First-principles data

1. rutile GeO2 (P42/mnm), +1.5% shear strain between [001] and [110]: SOGGA11 lowest optical phonon frequency at Γ (imaginary shown as negative) 161.6 cm⁻¹, average ε_∞ 4.121, n_avg (long-wavelength limit, mean over directions) 2.030; vs measured: unstrained GeO2 (P42/mnm): electronic permittivity 4.1 (in the basal plane); unstrained GeO2 (tetragonal, rutile, P42/mnm): refractive index 2.05
2. ZrHf2S4Se2 (P3m1): SevenNet-l3i5+D3(BJ) (machine-learned potential) lowest optical phonon frequency at Γ (imaginary shown as negative) 22.89 cm⁻¹
3. BaMgF4 (Cmcm): r2SCAN meta-GGA lowest optical phonon frequency at Γ (imaginary shown as negative) -72.39 cm⁻¹, average ε_∞ 2.260, n_avg (long-wavelength limit, mean over directions) 1.503; vs measured: BaMgF4 (Cmc21): refractive index 1.4678 (at 532 nm, along c)
4. Al3CuNiRu (P4mm): MACE-MPA-0 (machine-learned potential) lowest optical phonon frequency at Γ (imaginary shown as negative) 112.3 cm⁻¹
5. Pt5Mn (Cmmm): r2SCAN meta-GGA lowest optical phonon frequency at Γ (imaginary shown as negative) 93.49 cm⁻¹
6. Zn2HfGe (P4/mmm): DFT (PBEsol) lowest optical phonon frequency at Γ (imaginary shown as negative) 108.7 cm⁻¹, ab-plane electron-phonon resistivity at 300 K 12.06 μΩ-cm, phonon-limited electrical resistivity ρ_c at 300 K 14.56 μΩ-cm, electron-phonon coupling constant λ 0.460, electron mean free path at 300 K 8.668 nm
7. Nb4TiTaSi4 (P4/m), biaxial ε_∥ = +1%, (001) plane: HSE06 hybrid DFT lowest optical phonon frequency at Γ (imaginary shown as negative) 91.82 cm⁻¹
8. GaZn2Nb (P4/mmm), uniaxial strain ∥ [100]: -2.25%, transverse dimensions constant: DFT (PBEsol) lowest optical phonon frequency at Γ (imaginary shown as negative) 151.3 cm⁻¹
9. Na2HgGeSe4 (I-42m): DFT (PBEsol) lowest optical phonon frequency at Γ (imaginary shown as negative) 32.42 cm⁻¹
10. PtSnTiSe6 (P312): vdW-DF2 lowest optical phonon frequency at Γ (imaginary shown as negative) -76.06 cm⁻¹
11. Hf4Cr (I4/m), on the lattice of Hf4W: DFT (PBEsol) lowest optical phonon frequency at Γ (imaginary shown as negative) 31.90 cm⁻¹
12. Hg3ZnTe4 (P-43m): DFT (PBEsol) lowest optical phonon frequency at Γ (imaginary shown as negative) 19.24 cm⁻¹, average lattice thermal conductivity at 300 K 1.647 W/(m K), isotopically pure lattice thermal conductivity κ_pure at 300 K, averaged over x, y and z 1.652 W/(m K)